Calculated properties

Calculations on Al3 Pt5 (Pbam, no. 55) (-2.4% biaxial strain in the (001) plane) with PET-OMat-S (machine-learned potential) yield a volume of 15 Å³/atom.

Calculations on Ge3 Hf1 N8 Si1 Sn1 (Pm, no. 6) (+1.5% uniaxial strain along [100]) with GGA-PBE yield a volume of 14 Å³/atom.

With PET-MAD-S 1.6+D3(BJ) (machine-learned potential), we obtain for willemite-II Si3N4 a volume of 9 Å³/atom. When Si3N4 (P63/m) is measured, the volume is 10.39 Å³/atom (150 K, diffraction).

Calculations on Mg1 Pb1 (Pmma, no. 51) (+3% biaxial strain in the (001) plane) with GGA-PBE yield a volume of 28 Å³/atom.

Calculations on Hg1 Mg1 S5 Zn3 (R3m, no. 160) with GGA-PBEsol yield a volume of 21 Å³/atom.

With GGA-PBEsol, we obtain for Al8 Cu4 Y1 (I4/mmm, no. 139) (+1.5% biaxial strain in the (001) plane) a volume of 15 Å³/atom.

Calculations on Mo1 O6 W1 (Amm2, no. 38) (at 4.5 GPa) with MACE-MPA-0 (machine-learned potential) yield a volume of 14 Å³/atom.

With rev-vdW-DF2, we obtain for Ge2Bi2Te5 (R3m) (+1.5% biaxial strain in the (0001) plane) a volume of 32 Å³/atom.